Calculated properties

Within HSE06@PBE, AlGa$_{2}$As$_{3}$ (Imm2) ((001) in-plane biaxial strain of +0.8%) is found to have a theoretical E$_{g}$ (direct) of 1.490 eV.

Within PBE+U, Al$_{2}$GaGd$_{2}$ (Fdd2) is found to have a theoretical band gap on the k-point mesh, which may exceed the true gap (0 if below 0.1 eV) of 0.00 eV.

Within PBE, Co2FeAl (Fm-3m) is found to have a volumetric mass density of 7.206 g/cm^3, an average nearest-neighbour interatomic distance of 2.467 angstrom, a unit-cell parameter a of 5.698 angstrom and a mean distance d$_{avg}$ of the 8 nearest atoms from the Al site of 2.467 angstrom. In the lab, it shows a = 5.73 Å (Heusler).

tetragonal CaO$_{2}$ was studied in MACE-MPA-0 (machine-learned potential) (remark: doubtful: the cell is unstable against strain in DFT), where its isotropic shear modulus μ (Hill approximation) equals 41.81 GPa, its Young's modulus E in the Hill approximation equals 105.0 GPa, its single-crystal elastic constant C11 equals 224.1 GPa, its single-crystal elastic constant C12 equals 74.77 GPa, its single-crystal elastic constant C13 equals 53.69 GPa and its single-crystal elastic constant C33 equals 47.73 GPa.

Within HSE06@PBE, BN (P-6m2) (+3% biaxial strain in the (0001) plane) is found to have a theoretical energy band gap of 5.51 eV. Measurements on unstrained BN (P-6m2) find an optical gap of 6.04 eV (deep-UV cryogenic micro-photoluminescence of the exciton).

HfCuN$_{2}$ (P3m1) was studied in PET-MAD-S 1.6 (machine-learned potential), where its compression modulus equals 209 GPa.

Within PBEsol, Al$_{2}$Nb$_{3}$Ti$_{3}$C$_{4}$ (P3m1) (+2% [11-20] uniaxial strain) is found to have a unit-cell parameter a of 3.082 angstrom, a unit-cell edge length c of 18.53 angstrom, a volumetric mass density of 5.646 g/cm^3, an average nearest-neighbour interatomic distance of 2.246 angstrom, a shortest C–neighbor distance in the first coordination shell of 2.061 angstrom and a longest C–neighbour distance in the first coordination sphere of 2.214 angstrom.

NbZrHfN$_{3}$ (Imm2) (+2.25% biaxial strain parallel to (100), zero out-of-plane strain) was studied in LDA, where its electronic DOS in a window of about ±0.2 eV centered on the Fermi energy equals 0.360 states/eV per atom.